Calculated properties

As2CuNa4 (R-3m, No. 166) by DFT (PBE) → cell volume per atom 26.3 Å³ per atom
La3N6Nb2 (I4/mmm, No. 139) by DFT (PBE) → density ρ 6.77 g/cm3, energy of cohesion 6.63 eV per atom, electronic density of states at the Fermi level N(E_F) 0.20 per eV per atom
BeErO3Rb (P6_3/mmc, No. 194) by r2SCAN meta-GGA → formation energy -2.91 eV per atom
AgAu4Rb4Zn (C2/m, No. 12) by r2SCAN meta-GGA → calculated E_g 0.00 eV
MnMoS4 (I-4, No. 82) by DFT (PBE) → cell volume per atom 26.7 Å³ per atom
Cs3As2Cl9 (R3m) by r²SCAN+rVV10 → formation energy -1.60 eV per atom
Mn5O13P2 (P-1, No. 2) by r2SCAN meta-GGA → formation energy -2.07 eV per atom
Mn2P2Th (I4/mmm, No. 139), treated as non-magnetic by r2SCAN meta-GGA → formation energy -0.82 eV per atom
NiO3Rb3 (Amm2, No. 38) by r2SCAN meta-GGA → density ρ 4.14 g/cm3, energy of cohesion 3.45 eV per atom
GdH2RhSn (P6_3/mmc, No. 194) by r2SCAN meta-GGA → shear modulus 41 GPa, Young's modulus E 109 GPa
cubic CsLiMoO4 by r²SCANh → calculated E_g (direct) 6.00 eV, density ρ 3.36 g/cm3, signed distance to the hull of all other phases (positive above) 6 meV atom⁻¹; vs expt.: optical gap 4.2 eV (single crystal, optical absorption edge)
B3Fe (C2/m, No. 12) by r2SCAN meta-GGA → formation energy -0.09 eV per atom
As2CaNi2 (I4/mmm, No. 139) by r2SCAN meta-GGA → net magnetization 0.00 μB per atom
CaIn4Ir3 (P4/mmm, No. 123) by r2SCAN meta-GGA → shear modulus 28 GPa, Young's modulus E 77 GPa
C2CoLa (Amm2, No. 38) by r2SCAN meta-GGA → formation energy -0.28 eV per atom
Li2Mn3NiO8 (R-3m, No. 166) by r²SCAN+rVV10 → density ρ 4.53 g/cm3, signed distance to the hull of all other phases (positive above) 17 meV atom⁻¹, energy of cohesion 5.03 eV per atom